DFT results

Hg4Se3Te [P3m1] by SevenNet-l3i5 (machine-learned potential) => bulk modulus 39 GPa
trigonal ordered In0.5Ga0.5N [P3m1] by DFT-LDA => bulk modulus 158 GPa
MgSiO3 [R32] by DFT (PBE) => bulk modulus 203 GPa; vs lab value: MgSiO3 (perovskite, Pnma): bulk modulus 261 GPa (powder, 300 K, Birch-Murnaghan fit to XRD P-V-T data)
monoclinic PtNiGe [Pm] by PET-OMat-S (machine-learned potential) => bulk modulus 150 GPa
rhombohedral ScLiF4 [R-3m] by PET-MAD-S 1.6+D3(BJ) (machine-learned potential) => bulk modulus 72 GPa
monoclinic HfZrI4Cl4 [P2] by PBE+D3(BJ) => bulk modulus 10 GPa
Au [Fm-3m] by WC => bulk modulus 162 GPa; vs lab value: bulk modulus 173.2 GPa (300 K)
cubic Cs2InScBr6 [Fm-3m] by DFT (PBE) => bulk modulus 20 GPa
rhombohedral ordered GaP0.6As0.4 [R3m] by GFN1-xTB (tight binding) => bulk modulus 64 GPa
monoclinic Al4NPAs2 [Cm] by PET-OMat-S (machine-learned potential) => bulk modulus 85 GPa
In4NPAs2 [P1] by PET-OMat-S (machine-learned potential) => bulk modulus 59 GPa
monoclinic Zr3NiSi4 [Pm] by PET-OMat-S (machine-learned potential) => bulk modulus 115 GPa